Calculated properties

Formula, Space group, Case, Theory, Remark, Result, observed
Li₄CuBr₅, R3m, uniaxial strain ∥ [112̄0]: -1%, r²SCAN, -, directional harmonic mean hole mass ⟨1/mh*⟩⁻¹ 1.304 mₑ; strain energy 0.147 meV per atom; longitudinal stress in uniaxial tension (+) or compression (−) -0.269 GPa, -
skippenite (Bi2Se2Te), R-3m, +2.4% uniaxial strain along [0001], rVV10, -, directional harmonic mean hole mass ⟨1/mh*⟩⁻¹ 0.213 mₑ; strain energy 1.738 meV per atom; longitudinal stress in uniaxial tension (+) or compression (−) 0.717 GPa, -
SO₂Cl₂ (sulfuryl chloride), Fdd2, -, r2SCAN+rVV10, doubtful, directional harmonic mean hole mass ⟨1/mh*⟩⁻¹ 7.933 mₑ, -
Hg2GeTe4, I-4, -, GGA-PBEsol, doubtful: the gap is so narrow that the bands may be inverted, directional harmonic mean hole mass ⟨1/mh*⟩⁻¹ 0.082 mₑ, "hole mass = 0.21 m_e (polycrystal, 323 K, density-of-states mass from Seebeck and Hall data)"
B₅AlN₄P₂, R3, (0001) plane strained biaxially by -1%, DFT-LDA, -, directional harmonic mean hole mass ⟨1/mh*⟩⁻¹ 0.857 mₑ, -
C₁₈H₁₆S₂, P2₁/c, -, r2SCAN+rVV10, doubtful, directional harmonic mean hole mass ⟨1/mh*⟩⁻¹ 2.720 mₑ, -
rhombohedral Se, R-3, at 1.5 GPa, HSE06+D3, doubtful, directional harmonic mean hole mass ⟨1/mh*⟩⁻¹ 1.530 mₑ, "Se (trigonal, P3121) at ambient pressure: hole mass = 1.4 m_e (density-of-states)"
InGa₃AlSb₅, Cm, -, LAK, -, directional harmonic mean hole mass ⟨1/mh*⟩⁻¹ 0.105 mₑ, -
CF₄ (carbon tetrafluoride), Cmc2₁, external pressure of 3 GPa, r2SCAN+rVV10, doubtful, directional harmonic mean hole mass ⟨1/mh*⟩⁻¹ 5.730 mₑ, -
Sr₂LaO₃F, P4/nmm, -, GGA-PBEsol, -, directional harmonic mean hole mass ⟨1/mh*⟩⁻¹ 1.500 mₑ, -
C₂₀H₁₃Br₂N, P1̄, -, HSE06+D3, doubtful: two programs disagree under rVV10, directional harmonic mean hole mass ⟨1/mh*⟩⁻¹ 9.038 mₑ, -
ScSbTe₃, Cmc2₁, -, r2SCAN+D3(BJ), doubtful, directional harmonic mean hole mass ⟨1/mh*⟩⁻¹ 0.289 mₑ, -